DFT results

| compound | space group | case | theory | volume [Å³ per atom] | expt. |
|---|---|---|---|---|---|
| ZrSiO₄ | F-43m, cubic | pressure: 1.5 GPa | DFT (PBE) | 23.5 | ZrSiO4 (I41/amd) at ambient pressure: volume = 10.94 Å³/atom (diffraction) |
| BN | P63/mmc | - | rVV10 | 9.2 | volume = 9.04 Å³/atom (diffraction) |
| CdPbSi | P6₃/mmc, hexagonal | - | DFT (PBEsol) | 22.7 | - |
| SiO₂ | Cc, monoclinic | pressure: 6 GPa | non-SCC DFTB (tight binding) | 11.7 | SiO2 (Cc) at ambient pressure: volume = 14.74 Å³/atom (diffraction) |
| CsOs2O6 | Fd-3m | -1.5% biaxial strain in the (001) plane | DFT (PBEsol) | 14.1 | - |
| Mg2Cd2SeTe3 | Fmm2 | - | PET-OMAD-S (machine-learned potential) | 32.0 | - |
| Sr₃Sc₃In₂C₂ | P-4m2, tetragonal | - | DFT (r2SCAN) | 24.7 | - |
| 1T-HfSe₂ | - | - | DFT-LDA | 23.4 | - |